DFT results

Sr2CoZnO2Se2 (P3m1) was studied in optB88-vdW+U (remark: not the ground state), where its magnetic moment per atom equals 0.38 Bohr magnetons per atom.

Within HISS, HfV<sub>3</sub>S<sub>3</sub>Se<sub>5</sub> (Pm) (same cell size and shape as HfPt<sub>3</sub>S<sub>3</sub>Se<sub>5</sub>) is found to have a magnetic moment per atom of 0.30 Bohr magnetons per atom.

ordered NdNiGe<sub>0.5</sub>Si<sub>0.5</sub> (P-6m2) was studied in PBEsol+U, where its magnetic moment per atom equals 1.07 Bohr magnetons per atom.

the Ni-Cu compound Ni<sub>4</sub>Cu<sub>3</sub> (R3) was studied in DFT-r2SCAN, where its magnetic moment per atom equals 0.29 Bohr magnetons per atom.

CoPt3 (I4/mmm) was studied in WC, where its magnetic moment per atom equals 0.67 Bohr magnetons per atom. In the lab, Co0.25Pt0.75 (Pm-3m) shows a saturation moment per atom of 0.61 μB.

Y6Co4NiPd (I4/mmm) (-1.2% uniaxial strain along [100]) was studied in r2SCAN+rVV10, where its magnetic moment per atom equals 0.19 Bohr magnetons per atom.

the Fe-Al compound Fe<sub>4</sub>Al<sub>3</sub> (I4/mmm) was studied in PBEsol+SOC, where its magnetic moment per atom equals 1.19 Bohr magnetons per atom.

the Co-Hf-V compound Co<sub>4</sub>Hf<sub>3</sub>V (Im-3m) was studied in r2SCAN-L, where its magnetic moment per atom equals 0.65 Bohr magnetons per atom.

B2 MnRh ((110) in-plane biaxial strain of +2.4%) was studied in PBEsol+SOC, where its magnetic moment per atom equals 2.05 Bohr magnetons per atom.

the Co-Ni-Ag-Ir compound CoNiAgIr (Pmm2) (+0.5% strain applied along the [010] axis) was studied in MS-PBEl, where its magnetic moment per atom equals 0.84 Bohr magnetons per atom.

Within AM05, Au2CrO2 (P-3m1) (+1% biaxial strain in the (0001) plane) (remark: doubtful: the k-mesh, or the interpolation on it, may be too coarse) is found to have a magnetic moment per atom of 0.54 Bohr magnetons per atom.

the Mn-Cu-In compound MnCu<sub>4</sub>In (F-43m) (+2% strain applied along the [110] axis) was studied in SCAN+rVV10, where its magnetic moment per atom equals 0.70 Bohr magnetons per atom.

the Mn-Fe compound MnFe<sub>3</sub> (P6<sub>3</sub>/mmc) was studied in MVS, where its magnetic moment per atom equals 3.13 Bohr magnetons per atom.

Within r2SCAN+D3(BJ), TbSBr (Pmmn) (remark: not the ground state) is found to have a magnetic moment per atom of 2.00 Bohr magnetons per atom.

GdScO3 (Pnma) was studied in DFT-PBEsol, where its magnetic moment per atom equals 1.40 Bohr magnetons per atom.

the Cu-Co-Zn-Ga compound CuCoZnGa (F-43m) was studied in MS-PBEl, where its magnetic moment per atom equals 0.36 Bohr magnetons per atom.